DFT results

| formula | symmetry | case | theory | remark | result | measured |
|---|---|---|---|---|---|---|
| ZrAuAl<sub>2</sub> | P4/mmm | - | DFT (r2SCAN) | - | crystal density 8.17 g/cm^3; energy of cohesion 4.68 eV atom⁻¹; total DOS at the Fermi energy 0.39 per eV per atom | - |
| SrBi<sub>2</sub>O<sub>4</sub> | C2/m | - | DFT (r2SCAN) | - | crystal density 7.11 g/cm^3; energy of cohesion 4.39 eV atom⁻¹ | density = 7.392 g/cm³ (from XRD lattice parameters) |
| monoclinic indium tantalate | - | gap: G0W0, wavelength: 589, thickness: 500 | an independent-particle absorption spectrum (r2SCAN, shifted to G0W0's gap) | - | computed offset of the absorption edge above E<sub>g</sub> 0.24 eV; index of refraction at 589 nm 2.06; birefringence (λ = 589 nm) 0.065 | - |
| (110) Y<sub>4</sub>C<sub>5</sub> surface | Pbam | - | DFT (r2SCAN) | on (110), with the saddle 0.04 eV below the gas | r2SCAN E<sub>act</sub> for surface dissociation of H<sub>2</sub> (gas-phase initial state) 0 eV | - |
| Cu<sub>2</sub>HfGa | Fm-3m | - | r2SCAN+rVV10 | - | crystal density 10.89 g/cm^3; energy above the convex hull of competing phases 67 meV per atom; energy of cohesion 4.79 eV atom⁻¹; total DOS at the Fermi energy 0.27 per eV per atom | - |
| Sc<sub>3</sub>IrO<sub>6</sub> | R-3 | Vac<sub>Sc</sub> | r2SCAN, against HSE06's band edges | - | depth of the defect's deepest level from the nearer band edge 1.68 eV | - |
| pyrochlore Y<sub>2</sub>Mn<sub>2</sub>O<sub>7</sub> | - | - | r2SCAN+U+rVV10 | - | maximum on-site magnetic moment 2.69 μ_B; net magnetization 0.58 T; energy of the lowest non-ferromagnetic order relative to the ferromagnetic state 5 meV per magnetic atom | saturation moment per atom = 0.4818 μB (powder, 5 K, magnetization versus field) |
| pyrite-type magnesium fluoride | - | As<sub>F</sub> | r2SCAN, against HSE06's band edges | - | donor ionisation energy (E<sub>C</sub> − E<sub>D</sub>) 3.91 eV; acceptor energy level E<sub>A</sub> measured from the top of the valence band 6.58 eV; depth of the defect's deepest level from the nearer band edge 4.57 eV; defect luminescence band maximum 1.95 eV; classical carrier capture barrier ΔE<sub>b</sub> 0.33 eV | - |
| gamma-zinc phosphate | P2<sub>1</sub>/c | - | DFT (r2SCAN) | - | E<sub>f</sub> -2.13 eV atom⁻¹ | Zn3(PO4)2 (phase not stated): formation enthalpy = -2899.5 kJ/mol (298 K) |
| ZrPd<sub>3</sub>Si<sub>3</sub> | Cmcm | - | DFT (r2SCAN) | - | net spin moment 0.00 μB per atom | - |
| Sc2OsCd | Fm-3m | - | DFT (r2SCAN) | - | compression modulus 124 GPa | - |
| PrHgTl | P6<sub>3</sub>/mmc | - | DFT (r2SCAN) | - | E<sub>f</sub> -0.52 eV atom⁻¹ | - |
| (010) MgAl<sub>2</sub>GeN<sub>4</sub> surface | Pmn2<sub>1</sub> | - | G0W0@r2SCAN, with the vacuum from r2SCAN | about 0.4 eV less on a face of like energy | G0W0 electron affinity of the most stable surface 1.61 eV; ionisation energy of the most stable surface (G₀W₀) 7.09 eV | - |
| Ca2Pd2Ga | C2/c | - | DFT (r2SCAN) | - | E<sub>f</sub> -0.80 eV atom⁻¹ | - |
| Y<sub>3</sub>HfRh<sub>4</sub> | P4/mmm | - | DFT (r2SCAN) | - | net spin moment 0.00 μB per atom | - |
| AgCdAlTe<sub>3</sub> | Cm | - | DFT (r2SCAN) | - | r2SCAN electronic dielectric constant 7.70 | - |
| (101) Sr<sub>2</sub>CaP<sub>2</sub> surface | Pnma | - | DFT (r2SCAN) | - | valence band maximum below the vacuum level 2.17 eV | - |
| SnI<sub>4</sub> (tin(IV) iodide) | P2<sub>1</sub>/c | Te<sub>I</sub> | the study of a defect in DD-RSH-CAM (with r2SCAN+rVV10's lattice and size correction) | - | donor ionisation energy E<sub>C</sub> − E<sub>D</sub> calculated with DD-RSH-CAM 2.38 eV; defect acceptor level above the VBM (DD-RSH-CAM) 2.53 eV; distance of the deepest charge transition level from the closer band edge, calculated with DD-RSH-CAM 1.48 eV | - |
| In8Ga16Al6SnSiO48 | C2 | no spin | r2SCANh | - | cell volume per atom 11.1 Å³ per atom | - |
| Sc2MgN | P63/mmc | - | DFT (PBEsol) | - | net spin moment 0.00 μB per atom | - |
| Sr<sub>2</sub>Sn | Pnma | - | DFT (r2SCAN) | - | net spin moment 0.00 μB per atom | - |
| Rb<sub>2</sub>Ti<sub>2</sub>Se<sub>5</sub> | C2/m | - | r2SCAN+rVV10 | - | cell volume per atom 31.4 Å³ per atom | - |
| ZrTaRu2 | P4/mmm | (001) surface | DFT (r2SCAN) | - | surface energy 2.27 J m⁻² | - |
| (010) double perovskite Ca<sub>2</sub>AlNbO<sub>6</sub> surface | - | - | DFT (r2SCAN) | - | surface energy 1.42 J m⁻² | - |
| Zn4SeS3 | I-42m | - | r2SCAN+rVV10 | - | crystal density 4.52 g/cm^3; energy above the convex hull of competing phases 5 meV per atom; energy of cohesion 3.26 eV atom⁻¹ | - |
| In<sub>2</sub>IrO<sub>6</sub> | P321 | - | DFT (r2SCAN) | - | E<sub>f</sub> -1.32 eV atom⁻¹ | - |
| Ca2TaMoO6 | P21/c | - | hybrid DFT (HSE06) | - | cell volume per atom 12.2 Å³ per atom | - |
| (110) TiVO<sub>4</sub> surface | C222<sub>1</sub> | - | r2SCAN+U | - | surface energy 0.90 J m⁻² | - |
| Hf4CuN2 | P63/mmc | - | DFT (r2SCAN) | - | E<sub>f</sub> -1.11 eV atom⁻¹ | - |
| PdAu6 | R-3m | (10-10) surface | DFT (r2SCAN) | - | electron work function 5.13 eV | - |
| (010) LuFe<sub>4</sub>Ge<sub>2</sub> surface | Pnnm | - | DFT (r2SCAN) | - | surface energy 1.90 J m⁻² | - |
| SrAg<sub>4</sub>Ga<sub>8</sub> | I4/mmm | - | DFT (r2SCAN) | −0.32 eV on another face | r²SCAN adsorption energy of H -0.091 eV | - |